DFT results

* BiSb3Se3Te3 (Cm), sheet, 1 layer: LDA CBM depth below vacuum 4.98 eV
* ZrTiSi2 (Pmn21): PBE volume 16.3 Å³ per atom
* Hg2Zn2Se2TeS (R3m), (11-20) surface, 10.7 Å film: LDA calculated minimum direct band gap 0.762 eV
* Co (Fm-3m), (111) surface, 10.2 Å film: optB88-vdW work function 4.99 eV; vs experiment: Co (fcc, Fm-3m): work function 5 eV
* 2H-BaCoO₃ (P6₃/mmc, no. 194): r²SCAN electronic density of states near the Fermi level (within about 0.4 eV) 0.377 states/eV per atom, spin polarization near the Fermi level -93.63 %, highest spin magnetic moment among all atomic sites 0.798 Bohr magnetons; vs experiment: ordered moment 0.53 μB (hexagonal, chains of face-sharing CoO6 octahedra, for Co, neutron powder diffraction)
* AlB2-type ScB₂, (112̄0) slab, 6.3 Å film: PBE (remark: doubtful: it includes the strain energy of another functional's geometry) surface energy γ 3.05 J/m^2
* AuSb2 (Pa-3), Pt substituting for Au, 1 in 8: PBEsol electronic density of states near the Fermi level (within about 0.4 eV) 0.421 states/eV per atom
* GeHf₂N₄ (Pm, no. 6): PBEsol (remark: doubtful) orientationally averaged effective hole mass (harmonic average) 2.220 m0
* SnGeSeTe (Pm), sheet, 1 layer: LDA orientationally averaged effective hole mass (harmonic average) 0.145 m0
* ThNi2 (Fd-3m), neutral Th vacancy, 24-atom cell: r²SCAN average outward relaxation of the first-neighbor shell around the defect -0.089 Å, maximum host-atom displacement 0.631 Å
* β-Ge₃N₄ (P6₃/m, no. 176), neutral vacancy on the Ge sublattice (V_{Ge}), 28-atom cell: PBEsol calculated widest band gap in the vicinity of the Fermi level 1.311 eV, calculated ε(lowest unoccupied) − ε(highest occupied) 0.000 eV
* ordered W₀.₈Mo₀.₂ (C2/m, no. 12), (100) slab, 12.9 Å film: PBEsol average nearest-neighbour interatomic distance 2.622 Å, film thickness measured between the outermost atomic centers 11.21 Å, minimum interatomic distance 2.513 Å
* ordered In₀.₅Ga₀.₅P (P3m1, no. 156), (112̄0) slab, 8.0 Å film: LDA (remark: doubtful: it includes the strain energy of another functional's geometry) surface energy γ 0.73 J/m^2
* ZrSnN2Cl2, sheet: PBE CBM depth below vacuum 6.02 eV
* InGaO₃ (R3̄, no. 148): HSE06@PBE calculated minimum direct band gap 3.715 eV; vs experiment: InGaO3 (β-Ga2O3 type, C2/m): band gap 3.3 eV (approximate)
* α-ZrSi: PBE electronic density of states near the Fermi level (within about 0.2 eV) 0.270 states/eV per atom